Calculated properties

r2SCAN predicts that ZnGe<sub>2</sub>P<sub>2</sub> (No. 141) has a computed energy gap of 0.00 eV. r2SCAN predicts that MoSeS (Pmma) has a computed energy gap of 1.08 eV. When MoSeS (Janus 1H monolayer, P3m1) is measured, the optical gap is 1.75 eV (monolayer, 77 K, photoluminescence). r2SCAN gives Al<sub>2</sub>Li<sub>3</sub>O<sub>4</sub> (No. 164) a computed energy gap of 0.00 eV. HSE06 predicts that CdZnSi2As4 (I-4) has a computed energy gap of 1.70 eV. r2SCAN gives GaNiAc (No. 129) a computed energy gap of 0.00 eV. HSE06 predicts that Sn<sub>2</sub>KI<sub>4</sub>Br (No. 63) has a computed energy gap of 1.87 eV. HSE06 gives YSiTe3 (R-3) a computed energy gap of 1.69 eV. HSE06 gives ThSi<sub>2</sub>N<sub>4</sub> (No. 62) a computed energy gap of 1.62 eV. r2SCAN predicts that MnBa<sub>4</sub>O<sub>6</sub> (No. 139) has a computed energy gap of 0.61 eV. HSEsol gives Zn<sub>15</sub>Mg<sub>16</sub>KTe<sub>31</sub>I (No. 8) a computed energy gap of 2.29 eV. HSE06 gives Pb<sub>3</sub>Ca<sub>2</sub>O<sub>8</sub> (No. 12) a computed energy gap of 2.47 eV. HSE06 gives Ga<sub>7</sub>P<sub>7</sub>H<sub>3</sub>Cl<sub>3</sub> (No. 8) a computed energy gap of 2.77 eV. r²SCANh gives Bi<sub>3</sub>CuGe<sub>5</sub>MoO<sub>18</sub> (No. 1) a computed energy gap of 1.80 eV. HSEsol gives Cu3Zn2TaO6 (C2/m) a computed energy gap of 2.96 eV. HSE06 predicts that Al<sub>2</sub>In<sub>2</sub>TeS<sub>5</sub> (No. 144) has a computed energy gap of 2.73 eV. HSE06 gives Pb2Ta2O7 (Ima2) a computed energy gap of 3.63 eV.